Computed values

When spinel Hf3N4 is calculated with MACE-MPA-0 (machine-learned potential), the Hill-averaged shear modulus GH is 75.73 GPa, the polycrystalline Young's modulus (Hill) is 201.8 GPa, the C11 is 277.7 GPa, the C12 is 161.5 GPa, the C44 is 90.42 GPa and the isotropic Poisson ratio (VRH) is 0.332.
We ran PBEsol on HfLi2O3 (space group C2/m) and found that its mean atomic volume is 10.6 Å³ per atom.
We ran PET-OMat-S+D3(BJ) (machine-learned potential) on 2H-WSe2 (space group P63/mmc) (-3.6% biaxial strain in the (0001) plane, other dimensions held) and found that its energy difference ΔE with respect to the unstrained lattice is 40.31 meV atom⁻¹ and its average of the two in-plane principal stresses (tension taken as positive) is -9.647 GPa.
When GeTi2O6 (space group C2) is calculated with PBE, the average distance from the Ti site to its 4 nearest neighbors is 1.820 angstrom.
We ran PBEsol on Al8P3As5 (space group R3m) and found that its mean atomic volume is 22.0 Å³ per atom.
When alpha-PbO2-type SnO2 is calculated with HSE06@PBE, the calculated smallest direct gap is 2.650 eV. In experiments on SnO2 (Pbcn), the band gap is 3.74 eV (film, optical transmission).
When ZnFeTe2 (space group R3m) is calculated with r²SCAN+rVV10 (remark: not the ground state), the net magnetic moment μ is 0.97 μ_B/atom.
We ran HSE06@PBE on zincblende AgBr (+1.5% (001) biaxial strain, out-of-plane dimension fixed) and found that its calculated smallest direct gap is 2.443 eV. As measured, unstrained AgBr (phase not stated) has a smallest direct gap of 4.44 eV (4.2 K, exciton peak plus binding energy, optical absorption).
When VTaHfN3 (space group P3m1) is calculated with PBEsol, the DOS within ~0.2 eV of EF is 0.559 states/eV per atom.
We ran PET-OMat-S (machine-learned potential) on Nb3Ta4C7 (space group R3m) and found that its mean atomic volume is 11.3 Å³ per atom.
We ran PBE on L10 ZnNi (-2.4% biaxial strain parallel to (001)) and found that its unit-cell parameter a is 2.651 angstrom, its unit-cell edge length c is 3.399 angstrom, its density is 8.624 g cm⁻³, its average distance from each atom to its closest neighbor is 2.530 angstrom, its minimum first-shell coordination distance d_min of Zn is 2.530 angstrom and its maximum first-shell bond length around zinc is 2.651 angstrom. In experiments on unstrained ZnNi (L1_0, P4/mmm), a = 3.87 Å (face-centred tetragonal cell).
We ran SCAN on YLuCl6 (space group C2) and found that its calculated smallest direct gap is 5.265 eV.
We ran PET-OMAD-S (machine-learned potential) on Ga3InSb4 (space group R3m) and found that its bulk modulus B is 46 GPa.
When Zn4S3Te (space group P3m1) is calculated with r²SCAN, the calculated smallest direct gap is 0.738 eV.
When CuNiCo2 (space group I4/mmm) is calculated with LDA (VWN), the net magnetic moment μ is 0.93 μ_B/atom.
When Zn2Pb4SeTe5 (space group Pm) (-2.4% biaxial strain parallel to (010)) is calculated with HSE06@PBE, the calculated Eg is 0.96 eV.
When SnGe3Si2N8 (space group Pm) (+1.2% biaxial strain parallel to (001)) is calculated with PBE, the energy difference ΔE with respect to the unstrained lattice is 2.776 meV atom⁻¹ and the average of the two in-plane principal stresses (tension taken as positive) is 3.035 GPa.
When Mn2SrBaO6 (space group P-6m2) (spin-restricted) is calculated with PBEsol+U (remark: doubtful: it includes the strain energy of another functional's geometry), the total energy relative to the ferromagnetically initialized calculation is 1905 meV per Mn atom.
We ran r²SCAN on Y2O3 (space group P-421c) (+0.8% biaxial strain in the (110) plane) and found that its unit-cell parameter a is 7.778 angstrom, its unit-cell edge length c is 5.952 angstrom, its density is 4.166 g cm⁻³, its average distance from each atom to its closest neighbor is 2.168 angstrom, its minimum first-shell coordination distance d_min of Y is 2.157 angstrom and its maximum first-shell bond length around yttrium is 2.342 angstrom. As measured, unstrained Y2O3 (cubic, Ia-3) has a density of 5 g/cm³.
We ran GW (G0W0 from PBE) on SiGe (space group R3m) and found that its calculated Eg is 0.90 eV. In the lab, Si0.5Ge0.5 (alloy, amorphous) shows an optical gap of 1.45 eV (film, hydrogenated a-Si,Ge:H, about 50 at.% Ge, glow discharge, Tauc plot).
When NiCoRu2Si8 (space group R3m) is calculated with MACE-MPA-0 (machine-learned potential), the lowest zone-centre optic mode frequency (negative when imaginary) is 56.10 cm-1.
When zincblende CuCl (space group F-43m) is calculated with GFN1-xTB (tight binding), the CBM effective mass is 0.41 m_0. In the lab, CuCl (F-43m) shows an electron mass of 0.5 m_e (quoted handbook value).
When cubic GaN is calculated with PBE (remark: without LO-TO splitting), the top zone-centre optical mode is 513 cm-1. In the lab, GaN (F-43m) shows a highest zone-centre phonon of 552 cm⁻¹.
When AlInSc2O6 (space group R3) (R3-type order, 23% pairs of dissimilar atoms) is calculated with SevenNet-l3i5 (machine-learned potential), the heat of formation is -2.85 eV atom⁻¹.